Computed values

DFT (LDA) run on In2Al3BN6 (Cm) finished: calculated lowest direct band-gap energy E_dir = 1.741 eV
DFT-PBE run on ordered Sn0.75Si0.25C (P-43m), +1.2% biaxial strain in the (001) plane finished: calculated lowest direct band-gap energy E_dir = 1.545 eV
PBE0@PBE run on 2H-aluminum monophosphide finished: calculated lowest direct band-gap energy E_dir = 3.887 eV; vs experiment: AlP (zincblende, F-43m): smallest direct gap = 3.62 eV (298 K)
DFT-PBE run on Zr3TiO8 (Amm2) finished: calculated lowest direct band-gap energy E_dir = 2.860 eV
HSE06@PBE run on rock-salt RbF (Fm-3m), -2% biaxial strain in the (110) plane finished: calculated lowest direct band-gap energy E_dir = 7.699 eV; vs experiment: unstrained RbF (Fm-3m): band gap = 10.3 eV
WC run on ordered Ga0.75Al0.25P0.75Sb0.25 (Pmm2) finished: calculated lowest direct band-gap energy E_dir = 0.725 eV
DFT-PBE run on GeSiN2O (P21), +1.5% biaxial strain in the (100) plane finished: calculated lowest direct band-gap energy E_dir = 3.416 eV
DFT-PBEsol run on GeP (germanium monophosphide), 2D sheet, +0.5% biaxial strain in its plane finished: calculated lowest direct band-gap energy E_dir = 1.774 eV
DFT-HSE06 run on CdSnO2 (Pm), on the lattice of MgSnO2 finished: calculated lowest direct band-gap energy E_dir = 1.179 eV
HSE06@PBE run on ordered Sn0.75Si0.25O2 (P2/m) finished: calculated lowest direct band-gap energy E_dir = 3.230 eV
HSEsol run on trigonal tellurium, +1.2% uniaxial strain along [0001] finished: calculated lowest direct band-gap energy E_dir = 0.484 eV; vs experiment: unstrained Te (P3121): band gap = 0.33 eV (0 K)
r²SCAN+rVV10 run on GaS (gallium monosulfide) (R-3m), -1.2% biaxial strain in the (0001) plane finished: calculated lowest direct band-gap energy E_dir = 2.393 eV; vs experiment: GaS (3-layer polytype, R-3m): band gap = 2.55 eV (film, room-temperature photoluminescence)
PBE+D3(BJ) run on ordered In0.25Ga0.75Te0.25Se0.75 (P3m1), +1.5% biaxial strain in the (0001) plane finished: calculated lowest direct band-gap energy E_dir = 0.152 eV
DFT-r2SCAN run on KTaO3 (potassium metatantalate) (Pm-3m) finished: calculated lowest direct band-gap energy E_dir = 3.282 eV; vs experiment: smallest direct gap = 4.35 eV (single crystal, spectroscopic ellipsometry)
optB86b-vdW run on cristobalite-type boron arsenate finished: calculated lowest direct band-gap energy E_dir = 4.682 eV
HSE06@PBE run on TaNbO5 (Pm), at 3 GPa finished: calculated lowest direct band-gap energy E_dir = 4.381 eV